Simulation summary

formula  space group  method  remark  result  experiment
Hg2W2O7  P-1  r²SCAN  -  computed band gap 2.9 eV  -
AcI  Fm-3m  r²SCAN  -  volume 38 Å³/atom  -
Mg2BeBr6  P-31m  HSE  -  computed band gap 5.6 eV  -
BaHgS2  R-3m  r2SCAN+rVV10  -  density 4.37 g/cm³; energy above competing phases 134 meV/atom; cohesive energy 3.55 eV/atom  BaHgS2 (Pmc21): density = 5.92 g/cm³ (measured density)
RaZrO3  Pm-3m  r2SCAN with spin-orbit coupling  -  Rashba coefficient of the conduction edge in r2SCAN 0.00 eV Å; valley splitting of the valence edge in r2SCAN 0.000 meV  -
Ni4BeB4  P-4m2  a learned potential, quasi-harmonic to first order, on a structure that the potential relaxed and DFT didn't  -  mean linear thermal expansion at 300 K by a learned potential 9.7 10⁻⁶/K; mean linear thermal expansion from 300 to 1000 K by a learned potential 11.6 10⁻⁶/K; mean Grüneisen parameter at 300 K by a learned potential 1.70; thermal pressure coefficient at 300 K by a learned potential 6.46 MPa/K; thermal expansion along a at 300 K by a learned potential 7.1 10⁻⁶/K; thermal expansion along b at 300 K by a learned potential 7.1 10⁻⁶/K  -
LiYAu4  F-43m  r²SCAN  -  density 12.46 g/cm³; energy above competing phases 147 meV/atom; cohesive energy 3.77 eV/atom; states at Fermi level 0.50 per eV per atom  -
Sc2WO6  P212121  GGA-PBEsol  without LO-TO splitting  highest zone-center phonon 839 cm-1  -
Zr5RuSb2  I4/mcm  r2SCAN+rVV10  -  volume 21 Å³/atom  -
BaGeO3  P-1  r2SCAN+rVV10  -  magnetic moment 0.0 μB/atom  -
Nb3Hg  Pm-3n  r²SCAN  -  formation energy 0.1 eV/atom  -
Bi2CdTe4  R-3m  PBE with spin-orbit coupling  -  inversion energy by PBE (negative if inverted) -0.23 eV  -
CuTaO3  R-3c  r2SCAN+rVV10  -  magnetic moment 0.0 μB/atom  -
BiNbO4  Cmcm  r²SCAN  -  volume 13 Å³/atom  BiNbO4 (P-1): volume = 13.55 Å³/atom (diffraction)
K2AgVO5  P21/m  r2SCAN+rVV10  -  magnetic moment 0.0 μB/atom  -
θ-CuGa2  -  r²SCAN  -  resistivity at 300 K 7 μΩ cm  -
AgSb6PTe2  P3m1  a learned potential, which relaxed it where DFT didn't  -  volume, as a learned potential alone relaxes it 28.76 Å³ per atom; formation energy, as a learned potential alone relaxes it 0.017 eV per atom; energy above rivals, as a learned potential alone relaxes it 62 meV per atom  -
ZrTi3Sb2  P4/mmm  r²SCAN  -  magnetic moment 0.0 μB/atom  -
ThPtSn  P63mc  r²SCAN  -  formation energy -1.1 eV/atom  -
K3NbO4  P63mc  r²SCAN  -  shear modulus 7.7 GPa; Young's modulus 21.3 GPa  -
KBiTe  P4/nmm  r2SCAN+rVV10  -  formation energy -0.5 eV/atom  -
Sn(SO4)I2  P4/nmm  r2SCAN+rVV10  -  quadrupole splitting of ¹¹⁹Sn 2.22 mm/s  -
Pd2GaAl  Fm-3m  r2SCAN, for the best-conducting or the mean polarisation  -  energy of the lowest plasmon for the best-conducting or the mean polarisation 17.11 eV  -
K2SrZrF8  I4/mmm  r²SCAN  -  electronic permittivity by r2SCAN 2.18  -
RhCuBe2  Fm-3m  r2SCAN with the coupling to phonons  -  Sommerfeld coefficient γ in r2SCAN 3.99 mJ/(mol K²)  -
cubic double perovskite Ba2ZnWO6  -  DD-r2SCANH with spin-orbit coupling  -  computed band gap 5.3 eV  -
double perovskite Sr2CrMoO6  Fm-3m  r²SCAN  -  width of the clear window above the lowest plasmon 1.15 eV; width of the hyperbolic range of photon energy 0.00 eV; chroma C* 24; lightness L* 59; redness a* -23; yellowness b* 6  -
SrCuP  P4/nmm  r²SCAN  -  volume 20 Å³/atom  -
SrGaN  P4/nmm  r2SCAN, from the optical spectrum  -  plasma energy of the free electrons 3.42 eV  -
post-perovskite CaPtO3  -  r²SCAN  -  static dielectric constant 12  -
LiMnSe2  P3m1  r2SCAN, from the Fermi surface  -  mean plasma frequency 2.47 eV  -
CaScAl4  R-3m  r²SCAN  -  volume 20 Å³/atom  -